Simulation summary

## Cs2AgF3 (space group No. 71)
r²SCAN+rVV10 results
V/N: 23 A^3/atom

## Ca2ScNbO6 (space group R3)
r2SCAN results
V/N: 12 A^3/atom

## MgO (space group No. 225)
r2SCAN results
V/N: 9 A^3/atom
experiment: volume = 9.34 Å³/atom (296 K, diffraction)

## TlBaCoF6 (space group F-43m)
r²SCAN+U results
V/N: 15 A^3/atom

## Be2PdS3 (space group No. 115)
HSE06 results
V/N: 16 A^3/atom

## Pd2OCl2 (space group No. 141)
rev-vdW-DF2 results
V/N: 20 A^3/atom

## SrZnSb2 (space group No. 62)
r²SCAN+rVV10 results
V/N: 28 A^3/atom
experiment: volume = 28.08 Å³/atom (diffraction)

## LuPb2 (space group No. 139)
r²SCAN+rVV10 results
V/N: 27 A^3/atom
experiment: volume = 30.03 Å³/atom (diffraction)